Calculated properties

Experiment gives Ca3Ga3Si2TaO14 (P321) a = 8.112, c = 4.986 Å (diffraction) and a density of 4.63 g/cm³ (langasite type, single crystal, 298 K). At the r2SCAN level, Ca3Ga3Si2TaO14 (space group P321) shows a unit-cell parameter a of 8.105 Å, a cell length c of 4.978 Å, a density of 4.635 g/cm3 and an average nearest-neighbor distance ⟨d_NN⟩ of 1.818 Å. According to PET-MAD-S 1.6 (machine-learned potential), SnGe3Si6 (space group I-4m2) has a minimum optical phonon frequency ω_min at the Γ point (imaginary modes negative) of 67.53 1/cm. At the r2SCAN level, SrCuBiTe3 (space group P21/m) (on the lattice of BaCuBiTe3) shows a calculated smallest direct gap of 0.624 eV. At the MACE-MPA-0 (machine-learned potential) level, SrPdCu2 (space group R-3m) shows an E_f of -0.24 eV atom⁻¹. According to PBEsol, ScZnAlO4 (space group R3m) (remark: doubtful) has a m_h* (harmonic average over directions) of 1.763 m₀. According to r2SCAN, Sr5Mg3Ge4 (space group P-43m) has an effective mass of electrons of 0.18 m₀. According to r2SCAN+D4, Zn4S3Te (space group I-42m) has a calculated band gap of 2.16 eV. According to r2SCAN+D3(BJ), 2H-TaS2 (space group P63/mmc) (-1.5% biaxial strain in the (0001) plane) has a calculated band gap of 0.00 eV.